DFT results

## KTl2 (P6_3/mmc, hexagonal)
DFT-r2SCAN results
cell volume per atom: 33.8 Å³ per atom

## Ga3Ge4P3 (Imm2, orthorhombic)
DFT-r2SCAN results
cell volume per atom: 21.3 Å³ per atom

## Li7Cr2O6F3 (P-1)
r²SCAN+U results
cell volume per atom: 8.2 Å³ per atom

## LiEr2Pd6 (Fm-3m, cubic)
DFT-r2SCAN results
cell volume per atom: 16.3 Å³ per atom

## lithium hexafluorohafnate (P-31m, trigonal)
rev-vdW-DF2 results
cell volume per atom: 11.1 Å³ per atom
expt.: volume = 11.06 Å³/atom (293 K, diffraction)

## RhPt3Al3Si (R3)
DFT-r2SCAN results
cell volume per atom: 14.1 Å³ per atom

## CsNa2AsS4 (I-42m)
r²SCAN+rVV10 results
cell volume per atom: 27.7 Å³ per atom

## NiSi2P3 (I-4m2)
DFT-r2SCAN results
cell volume per atom: 17.3 Å³ per atom